DFT results

We ran HSE on Zn2LiBS4 (space group Pna21) and found that its calculated band gap is 3.90 eV.
We ran HSE on OsSr4N4 (space group P-1) and found that its calculated band gap is 0.50 eV.
When CsSi3BP4 (space group P21/m) is calculated with HSE, the calculated band gap is 2.16 eV.
We ran DD-r²SCANH with spin-orbit coupling on K2ZnSe2 (space group Ibam) and found that its calculated band gap is 4.07 eV. When K2ZnSe2 (Ibam) is measured, the band gap is 3.4 eV (powder, diffuse reflectance).
When Y8Si5 (space group I4/mcm) is calculated with r²SCAN, the calculated band gap is 0.00 eV.
We ran HSE on CdAg2SiSe2S2 (space group C2) and found that its calculated band gap is 1.72 eV.
We ran r²SCAN on Sc2MoC2Cl (space group P63/mmc) and found that its calculated band gap is 0.00 eV.
We ran HSE on SrCu2HfO4 (space group P2/c) and found that its calculated band gap is 3.64 eV.
We ran HSE on MgZrF6 (space group Fm-3m) and found that its calculated band gap is 9.15 eV.
We ran r²SCAN+rVV10 on BiHgSr2 (space group P4/mmm) and found that its calculated band gap is 0.00 eV.
We ran HSE on Pt3MnSe7 (space group P-3) and found that its calculated band gap is 0.62 eV.
When CoSr2GeO6 (space group P4/mmm) is calculated with r²SCAN, the calculated band gap is 0.00 eV.
When W3Al2N6 (space group P63/mcm) is calculated with DD-RSH-CAM with spin-orbit coupling, the calculated band gap is 0.83 eV.
We ran DD-r²SCANH with spin-orbit coupling on pyrochlore lutetium digermanate (space group Fd-3m) and found that its calculated band gap is 6.47 eV.
We ran HSE on BSe (space group R3m) and found that its calculated band gap is 2.60 eV.
When calcium carbodiimide (CaCN2) (space group R-3m) is calculated with HSE, the calculated band gap is 4.82 eV.
We ran an optimally tuned hybrid on AgTmSe2 (space group Pnma) (remark: 4f levels left out) and found that its calculated band gap is 3.24 eV.
When calcium ferrite-type strontium scandate is calculated with HSE, the calculated band gap is 5.15 eV.
When Hf3Y2Te2 (space group I4/mmm) is calculated with r²SCAN, the calculated band gap is 0.00 eV.
We ran r²SCAN on MoNbZrHf2C5 (space group P63mc) and found that its calculated band gap is 0.00 eV.
We ran GW (G0W0@r²SCAN) on BaSrO4 (space group C2/m) (start: r²SCAN) and found that its calculated band gap is 5.23 eV.
We ran GGA-PBEsol on Ti5ScN4 (space group P-1) and found that its calculated band gap is 0.00 eV.
When Mg3Si2Se6 (space group P-31c) is calculated with HSE, the calculated band gap is 3.19 eV.
When AuYBaTe3 (space group Cmcm) is calculated with HSE, the calculated band gap is 1.18 eV.